monoclinic Mn2Se2O7 (space group #5)
functional: DFT-HSE06
computed E_gap: 3.1 eV

Fe4Al3CrO12 (space group R3)
functional: r²SCAN+U
largest atomic magnetic moment: 3.93 Bohr magnetons
μ_0M_s: 0.19 T
min(E_non-FM) − EFM: -144 meV per magnetic atom

monoclinic Cs7Co2O6(O2)2 (space group #8)
functional: r²SCAN+U
theoretical density: 4.57 g/cm^3

trigonal manganese(II) bromide (space group #164)
functional: r²SCAN+rVV10
theoretical density: 4.49 g/cm^3
E_coh per atom: 3.36 eV/atom
experiment: density = 4.38 g/cm³ (given as specific gravity), cohesive energy = 3.09 eV per atom (heats of formation)

tetragonal lithium calcium germanate (space group #121)
functional: r²SCAN+rVV10
volume: 11 A^3/atom
experiment: volume = 10.89 Å³/atom (diffraction)

Li2MgCr2O5 (space group C2)
functional: r²SCAN+U
heat of formation: -2.5 eV/atom

MnFeScO4 (space group P4122)
functional: DFT-r2SCAN
largest atomic magnetic moment: 3.92 Bohr magnetons
μ_0M_s: 0.00 T
min(E_non-FM) − EFM: -328 meV per magnetic atom

hexagonal GdCr3Ge2 (space group #191)
functional: DFT-r2SCAN
heat of formation: -0.2 eV/atom